ZB indium(III) arsenide(110) (10.9 Å thin film) was studied in HSE06+D3(BJ), where its calculated smallest direct gap equals 1.178 eV. When bulk InAs (F-43m) is measured, the band gap is 0.36 eV.

The (100) surface of TaIrSi2 (Pmn21) (4.1 Å film) was studied in LDA, where its calculated smallest direct gap equals 0.296 eV.

Within HSE06@PBE, ordered Mg0.5Zn0.5O (Cm) is found to have a calculated smallest direct gap of 3.842 eV. Experiment gives Mg0.5Zn0.5O (alloy, P63mc) a band gap of 4.5 eV (film).

ordered Sr0.5Ca0.5F2(11-20) (R-3m) (7.9 Å thin film) was studied in HSE06@PBE, where its calculated smallest direct gap equals 7.632 eV.

Within HSE06, a sheet of Bi2InSbTe6 (Pm) (2-layer) is found to have a calculated smallest direct gap of 0.908 eV.

Within r2SCAN+D3(BJ), a sheet of lead tetrafluoride (I4/mmm) (1L nanosheet) (remark: doubtful) is found to have a calculated smallest direct gap of 3.500 eV.

ordered InP0.5As0.5(11-20) (P3m1) (8.4 Å thin film) was studied in LDA, where its calculated smallest direct gap equals 1.276 eV.

Within PBE, magnesium germanium phosphide(110) (I-42d) (4.1 Å thin film) is found to have a calculated smallest direct gap of 1.442 eV. Measurements on bulk MgGeP2 (sphalerite, F-43m) find a band gap of 2.0 eV.

Within PBE, a (111) film of calcium chloride (~8 Å thick, outermost Cl replaced by Br) is found to have a calculated smallest direct gap of 4.998 eV.

ordered In0.5Al0.5Sb(11-20) (R3m) (4.5 Å thin film) was studied in MS2, where its calculated smallest direct gap equals 1.577 eV.

A sheet of ZnBi2Te4 (R-3m) (1L nanosheet) was studied in revPBE, where its calculated smallest direct gap equals 1.086 eV.

MgBe3O4(010) (Cm) (5.7 Å thin film) was studied in PBE0@PBE, where its calculated smallest direct gap equals 6.486 eV.

A sheet of In3GaSe3S (Pm) (1 layer) was studied in PBE0@PBE, where its calculated smallest direct gap equals 3.221 eV.

Within LDA, GeSb2S2Te2 (R3m) is found to have a calculated smallest direct gap of 0.642 eV.

Within HSE06, In3PAs2(100) (I-4m2) (8.5 Å thin film) is found to have a calculated smallest direct gap of 1.617 eV. Experiment gives bulk In3PAs2 (alloy, F-43m) a band gap of 0.7 eV (0 K, transmission edge and photoluminescence).

A sheet of BiSb3Te6 (Pm) (1L nanosheet) was studied in HSE06, where its calculated smallest direct gap equals 1.257 eV. Experiment gives bulk BiSb3Te6 (alloy, R-3m) a band gap of 0.17 eV (FTIR absorption edge).

Within HSE06@PBE, GaAlO3(0001) (R-3) (4.4 Å thin film) is found to have a calculated smallest direct gap of 4.561 eV. When GaAlO3 (alloy, R-3c) is measured, the band gap is 6.45 eV (film, XPS energy-loss onset).

Within optB88-vdW, Si2GeC(010) (Cm) (6.9 Å thin film) (remark: doubtful: the gap is so narrow that the bands may be crossed or inverted) is found to have a calculated smallest direct gap of 0.192 eV.

cubic stannic oxide(001) (Pa-3) (10.2 Å thin film) was studied in HSE03, where its calculated smallest direct gap equals 1.727 eV. As measured, SnO2 (P42/mnm) has a band gap of 3.6 eV (n-type).

A sheet of ordered WS1.5Se0.5 (Cm) (2-layer) was studied in PBE+D3(BJ), where its calculated smallest direct gap equals 1.510 eV.

Within HSE06@PBE, the (110) surface of Na2LiGaAs2 (Cmce) (9.2 Å film) is found to have a calculated smallest direct gap of 1.501 eV.

Within vdW-DF-cx, the (11-20) surface of AgCuAl2O4 (P-6m2) (4.4 Å film) is found to have a calculated smallest direct gap of 1.024 eV.

Within PBEsol, CdZn4S4Se (R3m) is found to have a calculated smallest direct gap of 1.354 eV.

zinc metastannate (C2/m) was studied in HSE06@PBE, where its calculated smallest direct gap equals 2.636 eV. When ZnSnO3 (R-3) is measured, the optical gap is 3.7 eV (at an unstated temperature, by optical absorption).

Within rev-vdW-DF2, a sheet of CdPSe3 (R-3) (1 layer) is found to have a calculated smallest direct gap of 1.564 eV.

Within HSE06@PBE, the (110) surface of Li2O (Fm-3m) (8.2 Å film) is found to have a calculated smallest direct gap of 4.793 eV.

zinc-blende Si0.5Ge0.5(110) (film thickness: 11.8 Å, termination: H) was studied in PBE0@PBE, where its calculated smallest direct gap equals 2.209 eV.

Within PBE0@PBE, the (010) surface of Ga3AlAs4 (Cm) (5.9 Å film) is found to have a calculated smallest direct gap of 2.171 eV. In the lab, Ga0.75Al0.25As (alloy, F-43m) shows a band gap of 1.81 eV (film, 300 K, direct, reflectivity).

K2NaAlAs2(010) (Ibam) (7.6 Å thin film) was studied in HSE06@PBE, where its calculated smallest direct gap equals 1.425 eV.

MgSn2O3(010) (P21/m) (4.0 Å thin film) was studied in PBE, where its calculated smallest direct gap equals 2.052 eV.

The (010) surface of Mg2ZnO3 (C2/m) (9.1 Å film) was studied in PBE, where its calculated smallest direct gap equals 1.491 eV.

Within LAK, silver(I) selenide(100) (Cmcm) (9.0 Å thin film) is found to have a calculated smallest direct gap of 1.195 eV. Experimentally, bulk Ag2Se (P212121) has a band gap of 0.08 eV (293 K).